Measurements on Cd3ZnO4 (alloy, Fm-3m) find an optical gap of 2.8 eV. Calculations on Cd3ZnO4 (I4/mmm, no. 139) with HSE yield a calculated direct band gap of 2.389 eV.

In the lab, unstrained CdO (Fm-3m) shows a volume of 12.94 Å³/atom (diffraction). With rev-vdW-DF2, we obtain for rock-salt cadmium oxide (+1.6% biaxial strain in the (001) plane) a volume of 13.4 A^3/atom.

With N12-SX, we obtain for ZnInAsTe (R3m, no. 160) a calculated energy band gap of 0.97 eV.

With PBEsol+DMFT, we obtain for ZrRuCu2 (P4/mmm, no. 123) a largest long-lived d-shell local moment in the paramagnetic state of 0.000 μB, a largest instantaneous d-electron local moment of 1.436 μB and a QP mass enhancement of 1.022.

Calculations on Mg2ScTaO6 (R3, no. 146) with HSE yield a calculated direct band gap of 6.255 eV.

With WC, we obtain for Ni2AuSi (P4/mmm, no. 123) a DOS near EF (about ±0.2 eV) of 0.740 states/eV per atom and a mean Fermi speed of 3.150 10⁵ m/s.

With r²SCAN, we obtain for Ga7P3As3Sb (R3m, no. 160) (-1.2% uniaxial strain along [0001]) a volume of 22.3 A^3/atom.

Calculations on Al5AsSb4 (R3m, no. 160) with DFT-LDA yield a volume of 27.1 A^3/atom.

Calculations on V2Pt (Fmmm) with MS1 (remark: doubtful: it includes the strain energy of another functional's geometry) yield a formation enthalpy of -0.46 eV/atom.

With GGA-PBEsol, we obtain for La2PdSi3 (Pmm2, no. 25) (+3% biaxial strain in the (001) plane) (remark: without LO-TO splitting) an ω_max(Γ) of 402 1/cm.

Calculations on NiGaSn (F-43m, no. 216) with DFT-LDA yield a volume of 16.5 A^3/atom.

Calculations on InPS3Se (P1, no. 1) (+3% uniaxial strain along [001], other dimensions held) with HISS yield a calculated direct band gap of 3.764 eV.